Calculated properties

PET-OMAD-S (machine-learned potential) predicts that WMo2 [P-3m1, #164] (-2.4% [0001] uniaxial strain) (remark: without LO-TO splitting) has a highest zone-center phonon frequency of 232 cm-1.

PBE gives AlBNAs [R3m, #160] (-2.25% (0001) biaxial strain) (remark: without LO-TO splitting) a highest zone-center phonon frequency of 848 cm-1.

LDA predicts that Al3PAsSb [P3m1, #156] (remark: without LO-TO splitting) has a highest zone-center phonon frequency of 419 cm-1.

PBE predicts that TiGe [F-43m, #216] (in the unit cell of PbGe) (remark: without LO-TO splitting) has a highest zone-center phonon frequency of 150 cm-1.

EAM (force field) gives hcp copper (external pressure of 3 GPa) (remark: without LO-TO splitting) a highest zone-center phonon frequency of 259 cm-1.

PBEsol gives Ga2PAs [Pmn21, #31] (+1% (001) biaxial strain) (remark: without LO-TO splitting) a highest zone-center phonon frequency of 359 cm-1.

PBE predicts that TaSi3C4 [P3m1, #156] (remark: without LO-TO splitting) has a highest zone-center phonon frequency of 822 cm-1.

GFN1-xTB (tight binding) gives a 2D slab of ZrTiSe4 (isotropic in-plane strain of +0.8%) (remark: without LO-TO splitting) a highest zone-center phonon frequency of 234 cm-1.

PBEsol predicts that cubic cadmium(II) selenide [F-43m, #216] (external pressure of 6 GPa) (remark: without LO-TO splitting) has a highest zone-center phonon frequency of 196 cm-1. In experiments on CdSe (zincblende, F-43m) at ambient pressure, the zone-centre TO phonon is 169 cm⁻¹ (300 K).

MACE-MPA-0 (machine-learned potential) predicts that Ge3HfTi2O9 [P4/mmm] (remark: without LO-TO splitting) has a highest zone-center phonon frequency of 794 cm-1.

PET-OMat-S (machine-learned potential) gives lutetium scandium oxide [R3m, #160] (+3% [0001] uniaxial strain) (remark: without LO-TO splitting) a highest zone-center phonon frequency of 579 cm-1.

GFN1-xTB (tight binding) gives In7P4As3 [Cm, #8] (remark: without LO-TO splitting) a highest zone-center phonon frequency of 343 cm-1.

PET-MAD-S 1.6 (machine-learned potential) predicts that yttrium dialuminide [Fd-3m, #227] (+1% (001) biaxial strain) (remark: without LO-TO splitting) has a highest zone-center phonon frequency of 352 cm-1.

PBEsol predicts that 4H-carborundum [P63mc, #186] (initial structure: P63mc, variant 1) (remark: without LO-TO splitting) has a highest zone-center phonon frequency of 906 cm-1. As measured, SiC (3-layer polytype, F-43m) has a highest zone-centre phonon of 795 cm⁻¹ (Raman).

PET-MAD-S 1.6 (machine-learned potential) predicts that WZrSiGe [Pmm2] (remark: doubtful: it relaxed to a cell whose proportions differ from the given one's by over 8%; without LO-TO splitting) has a highest zone-center phonon frequency of 406 cm-1.

r2SCAN gives a 2D slab of MoReS4 (remark: without LO-TO splitting) a highest zone-center phonon frequency of 423 cm-1.